{"formula": "Ni3In", "sg": "P63/mmc", "xc": "r2SCAN, from the optical spectrum", "Drude plasma frequency [eV]": 2.80}
{"formula": "La4CoBi2", "sg": "I4/mmm", "xc": "r2SCAN+rVV10", "net spin moment [μB per atom]": 0.00}
{"formula": "MgCdTeSe", "sg": "R3m", "xc": "Boltzmann equation in r2SCAN+rVV10", "proportion of κ_L due to wave-like phonon tunnelling at 300 K (Boltzmann equation, r2SCAN) [%]": 0.84, "κ_L anisotropy (max/min) at 300 K from the r²SCAN phonon BTE": 1.27, "worst-direction phonon thermal conductivity k_ph at 300 K (Boltzmann transport, r2SCAN) [W/(m K)]": 5.54, "mean ratio of phonon line width to phonon frequency at 300 K (DFT-BTE, r2SCAN) [%]": 1.48, "κ_l,avg (300 K, phonon BTE, r2SCAN) [W/(m K)]": 6.54, "mean phonon thermal conductivity κ_ph at 300 K and 20 nm grain size calculated using r2SCAN with van der Waals corrections [W/(m K)]": 2.06}
{"formula": "EuBr2", "sg": "Fm-3m", "xc": "HSE06", "computed bandgap [eV]": 3.57}
{"formula": "CuZn3InS5", "sg": "P1", "xc": "r2SCAN", "phonon thermal conductivity κ_ph in the direction where it is highest, from the Boltzmann equation with r2SCAN at 300 K [W/(m K)]": 12.89}
{"formula": "SrCu4Si2", "sg": "Cmmm", "xc": "r2SCAN", "electron-phonon resistivity at 300 K along the direction of highest conductivity [μΩ-cm]": 11.88}
{"formula": "ScHf4N5", "sg": "R-3m", "xc": "r2SCAN", "computed bandgap [eV]": 0.00}
{"formula": "BiFe(BO3)2", "sg": "R-3", "xc": "r2SCAN+U", "maximum atomic magnetic moment μ_max [μB]": 4.07, "μ_0M [T]": 0.00, "energy advantage of parallel spin alignment over the best alternative arrangement [meV per magnetic atom]": -9}
{"formula": "CaCuMn2O6", "sg": "C2/m", "xc": "r2SCAN+U", "maximum atomic magnetic moment μ_max [μB]": 2.62, "μ_0M [T]": 0.00, "energy advantage of parallel spin alignment over the best alternative arrangement [meV per magnetic atom]": -33.2}
{"formula": "ScRh3B", "sg": "Pm-3m", "xc": "r2SCAN", "ρ(300 K) for 8 nm × 8 nm wire (r2SCAN, SOC-corrected where applicable) [μΩ-cm]": 45.4, "electron transport relaxation time τ_tr at 300 K (Drude model, r2SCAN, incl. any SOC correction) [fs]": 12.7, "r2SCAN Ziman electron-phonon resistivity at 77 K, SOC-corrected where applicable [μΩ-cm]": 4.53, "plasma frequency (r2SCAN, with any SOC correction) [eV]": 3.72, "d ln ρ_e-ph/dT at T = 300 K (r2SCAN, SOC-corrected where applicable) [% per K]": 0.365, "resistivity along the most resistive direction divided by that along the least resistive (r²SCAN, any spin-orbit correction included)": 1.00}
{"formula": "zircon lutetium vanadate", "observed": "band gap = 3.76 eV (optical absorption), density = 6.23 g/cm³ (zircon type)", "xc": "HSE06", "computed direct band gap [eV]": 4.59, "ρ [g/cm^3]": 6.26, "energy relative to competing phases [meV atom⁻¹]": -192}
{"formula": "Be2Ge2AsP3", "sg": "C2", "xc": "HSE06", "phonon thermal conductivity in the direction of highest conductivity at 300 K from HSE06 Boltzmann transport calculations [W/(m K)]": 59.07}
{"formula": "Ca2Rh3Bi5", "sg": "Cmc21", "xc": "r2SCAN+rVV10", "volume [Å³/atom]": 23.6}
{"formula": "rock-salt magnesium selenide", "observed": "bulk modulus = 62.8 GPa (powder, energy-dispersive X-ray diffraction under pressure)", "xc": "r2SCAN", "K_0 [GPa]": 66}
{"formula": "Na3TiSe3", "sg": "C2/m", "xc": "r2SCAN+rVV10", "heat of formation [eV/atom]": -1.28}
{"formula": "(10-10) ordered HgSe0.8S0.2 surface", "sg": "P3m1", "xc": "r2SCAN+rVV10", "specific surface energy [J/m2]": 0.27}
{"formula": "Ge3Te4", "sg": "R-3m", "xc": "vdW-DF3-opt2", "ρ [g/cm^3]": 6.31, "energy relative to competing phases [meV atom⁻¹]": 30, "DOS at E_F [per eV per atom]": 0.62}
{"formula": "pyrite-type MgSe2", "xc": "r2SCAN", "ρ [g/cm^3]": 4.48, "energy relative to competing phases [meV atom⁻¹]": -11, "cohesive energy E_c [eV/atom]": 3.25}
{"formula": "Ce2Fe12P7", "sg": "P-6", "xc": "r2SCAN", "shear elastic modulus [GPa]": 113, "modulus of elasticity in tension [GPa]": 269}
{"formula": "KBiCu2S3", "sg": "P-1", "xc": "HSE06", "highest Γ-point phonon frequency without LO–TO splitting (HSE06) [cm-1]": 329, "absolute Raman efficiency of the dominant line in the 150 to 450 cm⁻¹ window at the HSE06 level [10⁻⁹ per cm and steradian]": 6243.6, "total Raman dS/dΩ (HSE06, non-LO modes, 150–450 cm⁻¹) [10⁻⁹ per cm and steradian]": 14090.9, "HSE06 peak area of the strongest Raman mode in the 150–450 cm⁻¹ region, normalized to the area of the entire spectrum [%]": 34, "Raman shift of the strongest line from 150 to 450 cm⁻¹ calculated with HSE06 [cm-1]": 315}
{"formula": "double perovskite barium manganese tungstate", "xc": "r2SCAN+U with independent particles and r2SCAN+U's gap", "IPA optical dielectric constant": 4.91, "linear absorption coefficient at a wavelength of 589 nm [per μm]": 0.00, "maximum theoretical power conversion efficiency (PCE) of a solar absorber layer 30 nm thick [%]": 1.15}
{"formula": "NaRhBi", "sg": "Pnma", "xc": "r2SCAN+rVV10", "volume [Å³/atom]": 21.9}
{"formula": "T2-V5SiB2", "case": "wavelength: 430, thickness: 10", "xc": "r2SCAN, from the optical spectrum", "Drude plasma frequency [eV]": 3.04}
{"formula": "Ba7In3O2", "sg": "Cmmm", "xc": "rev-vdW-DF2", "volume [Å³/atom]": 32.7}